[r2SCAN] Ga2O3 (amorphous), O atom (bonded to 3 Ga; 3.70 Å from the defect) at interstitial H (charge +1; as a hydroxyl; nearest metals Ga at 2.4 Å, Ga at 2.5 Å, Ga at 2.5 Å, Ga at 2.7 Å and Ga at 2.8 Å) (remark: not checked against measurements; a learned potential made the glass; without the cell's charged background, about 0.2 eV higher per unit of positive charge; with the core hole its sign may differ): initial-state O 1s binding-energy shift (relative to its element's mean in the defect-free film) = -0.65 eV, initial-state O 1s binding-energy shift (relative to the same atom without the defect) = -0.02 eV
[one-shot HSE06 on r2SCAN+rVV10 orbitals and geometries] a free-standing (101) film of 5 cation layers cut from polar orthorhombic (Pca21) Hf0.5Zr0.5O2, polar axis c, Hf and Zr in alternate planes, bare (remark: not checked against measurements; it may have no barrier to the lower form; only metastable; the k-mesh can miss a band edge): electron affinity (from the bulk band edge, polarization's positive face) = 1.27 eV, electron affinity (from the bulk band edge, polarization's negative face) = 2.30 eV
[harmonic transition-state theory on optB88-vdW//rev-vdW-DF2] SiF2CH3* dissociation into CH3* and SiF2* on Ir(111) (remark: the same calculation in rev-vdW-DF2 missed its lab check on barriers): log10 of the forward rate constant in s⁻¹ (200 °C) = 6.8, log10 of the forward rate constant in s⁻¹ (300 °C) = 7.7, log10 of the forward rate constant in s⁻¹ (400 °C) = 8.4, log10 of the backward rate constant in s⁻¹ (300 °C, per site at unit coverages) = 5.5
[PBEsol ΔSCF on r2SCAN+rVV10 geometries] bare Ge(100), with buckled dimers (p(2×2)), C atom (in C9H24HfN3; bonded to 3 H and C; C-C 1.52 Å) of the adsorbed product of the step Hf(NEtMe)4 → Hf(NEtMe)3* + NEtMe*, coverage 0.78 per nm² (remark: not checked against measurements; the product may have lower forms): core-level C 1s binding-energy shift (relative to C bonded to 3 H and C in gaseous Hf(NEtMe)4) = 0.26 eV
[PBEsol] tetragonal (P42/nmc) Hf0.5Zr0.5O2 with Ge on 3.12% of the cation sites and uncompensated vacancies on 3.12% of the O sites, stress-free, one quasi-random Zr16Hf15GeO62 cell (remark: not checked against measurements): computed band gap (counting any defect levels) = 1.49 eV
[ωB97M-V/SMD//B3LYP-D4] neutral Si–N hydrolysis of Si(NH2)2F-NHSiH3 (Si3N4 cluster model) in water, in neat water with 4 additional explicit waters, associative route (remark: this method missed its lab check; the change with temperature is unreliable; ωB97M-V's Si-N barriers are far below those from measured etch rates): Gibbs energy barrier at 80 °C (largest rise from the reactants or any minimum reached first) = 70.8 kJ/mol, log10 of the Eyring rate per bond in s⁻¹ (80 °C, in pure water) = 2.4, Gibbs energy barrier at 160 °C (largest rise from the reactants or any minimum reached first) = 87.8 kJ/mol, log10 of the Eyring rate per bond in s⁻¹ (160 °C, in pure water) = 2.4
[LDA] PbHfO3 (R3c) (remark: this method missed its lab check): computed band gap = 2.91 eV; vs experiment: PbHfO3 (perovskite, Pbam): band gap = 3.4 eV (optical measurement)
[binary-encounter-Bethe (BEB) theory on Hartree-Fock orbitals with an ωB97M-V threshold] gaseous NbI, name: niobium monoiodide (remark: not checked against measurements; Hartree-Fock's electronic state may differ from DFT's): peak total electron-impact ionization cross section = 11.9 Å², electron energy at the peak of the ionization cross section = 52 eV
[r2SCAN] reduced-density amorphous InGaZnO4 (ρ = 5.53 g cm⁻³), H on metal at an O vacancy holding two H (charge 0) (remark: such values missed their lab check, which had only other elements; a learned potential made the glass; some sites aren't minima in HSE06; some sites include a lasting rearrangement of the glass): size of the quadrupole coupling C_Q of ²H (mean over the 3 sites where it's bonded to 1 In and 1 Ga) = 0.069 MHz, size of the quadrupole coupling C_Q of ²H (mean over the 4 sites where it's bonded to 1 In and 1 Zn) = 0.066 MHz
[RPBE//rev-vdW-DF2] HCl(a) → Cl(a) + H(a) step on a tetragonal MoSi2(112) slab with Si termination and a pre-existing F adlayer of 9.7 atoms per nm², 1.24 nm² of surface per periodic cell (remark: not checked against measurements; the surface itself rearranges; the layer rearranges into a higher form than its reference, and a lower one may exist; may include a further rebuilding of the surface): reaction energy (each species adsorbed separately) = -0.42 eV
[HSE06] rutile TiO2 (P42/mnm), F on O's site, charge 0, spin 1/2, about Cs symmetry, nucleus: O with 3 Ti at 1.90 to 2.04 Å, 2.04 Å from the atom with the most spin (remark: the sign means little, as η is near 1): quadrupole coupling eQVzz/h of ¹⁷O = 1.46 MHz, field-gradient asymmetry η = 0.93
[r2SCAN on HSE06 geometries] wurtzite aluminum nitride (P63mc, #186), Ge_N defect, charge +2, spin 3/2, about C3v symmetry, nucleus: Al with 4 N at 1.85 to 1.94 Å and 1 Al at 2.61 Å, 4.63 Å from the atom with the most spin, mean of 3 alike (remark: the isotropic part lacks core polarization): isotropic ²⁷Al hyperfine coupling a = 4.44 MHz, axial ²⁷Al hyperfine coupling b (A∥ = a + 2b) = 0.82 MHz